B₄ScU (P6/mmm, no. 191) | r2SCAN | E_form -0.75 eV/atom
BrFY (R3̄m, no. 166) | optB86b-vdW | E_form -2.64 eV/atom
LuPO4 (I-42m) | r2SCAN | E_form -3.16 eV/atom; vs experiment: LuPO4 (I41/amd): formation enthalpy = -1956 kJ/mol, or -3.378 eV/atom (powder, 298.15 K, oxide-melt solution calorimetry)
Ca₃N (P3̄m1, no. 164) | r2SCAN | E_form -0.64 eV/atom
Rh₂Si₂Th (I4/mmm, no. 139) | rev-vdW-DF2 | E_form -1.08 eV/atom
NO₂PrZr (P2₁/c, no. 14) | r2SCAN | E_form -2.97 eV/atom
BiLu₂S₆Sb (R3, no. 146) | r2SCAN+D4 | E_form -1.31 eV/atom
CaMg4In5 (P4/m) | r2SCAN | E_form -0.23 eV/atom
Bi₂OsZr₆ (P6̄2m, no. 189) | r2SCAN | E_form -0.44 eV/atom
Ba2NH (R-3m) | r2SCAN | E_form -0.67 eV/atom
AsNdNi (P6₃/mmc, no. 194) | r2SCAN | E_form -1.16 eV/atom
BaSrI2F2 (P4mm) | rev-vdW-DF2 | E_form -2.98 eV/atom
Br₃Cs₄GeI₃ (R3c, no. 161) | r2SCAN+rVV10 | E_form -1.52 eV/atom
PtRbSi (P4/nmm, no. 129) | vdW-DF3-opt2 | E_form -0.40 eV/atom
cubic perovskite cesium tantalate | r2SCAN | E_form -2.62 eV/atom
BaGeHSn (P4/nmm, no. 129) | r2SCAN+rVV10 | E_form -0.47 eV/atom